DFT results

RuRh<sub>2</sub>In<sub>3</sub> (I4/mmm), I4/mmm order with 56% unlike pairs | DFT (r2SCAN) | formation energy from the elements -0.37 eV per atom
TiZr<sub>2</sub>N (Immm) | MACE-MPA-0 (machine-learned potential) | B<sub>0</sub> 131 GPa
CuIrNiAl (Pmmm) | DFT-PBEsol | lowest optical phonon frequency at Γ (imaginary shown as negative) 70.01 cm-1
C<sub>6</sub>H<sub>10</sub>INO<sub>2</sub> (P-1) | HSE06+D3(BJ) | V/N 10.0 Å³ per atom [expt.: volume = 10.57 Å³/atom (293 K, diffraction)]
TaNO (C2/m), -1.6% biaxial strain in the (100) plane | DFT-PBEsol | harmonic mean of the directional hole effective masses 1.039 m_0 | E<sub>strain</sub> 7.817 meV per atom | average in-plane stress (σ<sub>xx</sub> + σ<sub>yy</sub>)/2 (tensile > 0) -5.632 GPa
YGa<sub>2</sub> (I4<sub>1</sub>/amd) | r2SCAN+SOC | V/N 20.8 Å³ per atom [expt.: YGa2 (P6/mmm): volume = 21.10 Å³/atom (diffraction)]
Ti<sub>3</sub>SnO<sub>8</sub> (Immm) | DFT-PBEsol | V/N 10.8 Å³ per atom
SrMgAuSi<sub>2</sub> (I-4m2) | DFT (LDA) | mean density of states in a window of roughly ±0.2 eV centred on E<sub>F</sub> 0.236 states/eV per atom